First-principles data

We ran LDA on Mg$_2$FeH$_6$ [Fm$\bar{3}$m] and found that its atomic volume is 6.8 A^3/atom. In experiments on it, the volume is 7.38 Å³/atom (diffraction).
We ran r2SCAN on YInO$_2$S [P4mm] and found that its atomic volume is 17.8 A^3/atom.
When CoRu$_7$ [Fm$\bar{3}$m] is calculated with LDA, the atomic volume is 12.7 A^3/atom.
We ran HSE06 on LuCoPO [P4/nmm] (biaxially strained by -1.5% in the (001) plane) and found that its atomic volume is 13.6 A^3/atom.
We ran vdW-DF on PtPdIr2O8 [Immm, No. 71] and found that its atomic volume is 11.5 A^3/atom.
When Ag$_4$Cu [I4/mmm] is calculated with BEEF-vdW, the atomic volume is 17.4 A^3/atom.
When MoWO$_4$Cl$_4$ [Pm] is calculated with LDA, the atomic volume is 22.2 A^3/atom.
We ran PET-OMAD-S (machine-learned potential) on Ca3PbF8 [Pm-3m] and found that its atomic volume is 14.2 A^3/atom.
When Sc$_2$O$_2$S [P$\bar{3}$m1] (-1.5% uniaxial deformation along [0001]) is calculated with LAK, the atomic volume is 13.8 A^3/atom. Experiment gives unstrained Sc2O2S (P63/mmc) a volume of 13.43 Å³/atom (diffraction).
When ScIrCoGa [F-43m] is calculated with WC, the atomic volume is 14.0 A^3/atom.
When beta1-Cu$_3$Al [Fm$\bar{3}$m] is calculated with r2SCAN, the atomic volume is 12.1 A^3/atom.
We ran HSE12 on AlBP2 [P3m1] (at 3 GPa) and found that its atomic volume is 15.4 A^3/atom.
When GaGePb [R$\bar{3}$m] is calculated with PBEsol, the atomic volume is 27.7 A^3/atom.
We ran N12 on IrAsSe [P2$_1$3] and found that its atomic volume is 17.3 A^3/atom.
When Ru$_4$NiPt$_3$P$_4$ [P$\bar{4}$3m] is calculated with SevenNet-0 (machine-learned potential), the atomic volume is 14.4 A^3/atom.
When SrZn2Bi2 [C2/m] is calculated with r2SCAN, the atomic volume is 29.2 A^3/atom.
When α′-Ga$_2$S$_3$ [Cc] is calculated with PBEsol, the atomic volume is 21.3 A^3/atom. Measurements on it find a volume of 21.34 Å³/atom (294 K, diffraction).
We ran LDA on Ti$_2$CSb [P6$_3$/mmc] and found that its atomic volume is 14.3 A^3/atom.
We ran SevenNet-l3i5 (machine-learned potential) on Ti$_2$W$_2$Co$_2$CuPt [Fmmm] (remark: doubtful: it relaxed to a cell whose proportions differ from the given one's by over 8%) and found that its atomic volume is 13.9 A^3/atom.
When HfSSe [P3m1] (under 6 GPa) is calculated with rVV10, the atomic volume is 21.6 A^3/atom.
When K2CuBi [Cmcm] is calculated with r2SCAN, the atomic volume is 34.1 A^3/atom.
We ran PBEsol on Y$_2$RuNi$_3$ [R$\bar{3}$m] and found that its atomic volume is 15.3 A^3/atom.
We ran PBEsol on LaCS [C2/m] and found that its atomic volume is 21.2 A^3/atom.
We ran SevenNet-0+D3(BJ) (machine-learned potential) on Bi3SbS3Te3 [Pm] (-2.4% uniaxial strain along [010]) and found that its atomic volume is 28.8 A^3/atom.
We ran rVV10 on TiW$_3$S$_5$Te$_3$ [P3m1] and found that its atomic volume is 21.5 A^3/atom.
We ran PBEsol on V$_9$Ti$_2$Re [Cmmm] (biaxially strained by +1% in the (010) plane) and found that its atomic volume is 13.7 A^3/atom.
When In$_2$BNP$_2$ [Cm] is calculated with PET-MAD-S 1.6 (machine-learned potential), the atomic volume is 17.0 A^3/atom.
We ran HSE06 on TaFe$_4$Pd [F$\bar{4}$3m] and found that its atomic volume is 13.7 A^3/atom.
When Ti$_6$PdPb [Pm$\bar{3}$] is calculated with LDA, the atomic volume is 16.1 A^3/atom.
We ran LDA on Sr$_3$AsCl$_3$ [Pm$\bar{3}$m] and found that its atomic volume is 29.8 A^3/atom.
We ran r2SCAN on CoW [Pm$\bar{3}$m] (remark: not the ground state) and found that its atomic volume is 13.5 A^3/atom.
We ran LDA on fcc Pd (biaxially strained by +1.5% in the (111) plane) and found that its atomic volume is 14.3 A^3/atom. In the lab, unstrained Pd (Fm-3m) shows a volume of 14.71 Å³/atom (diffraction).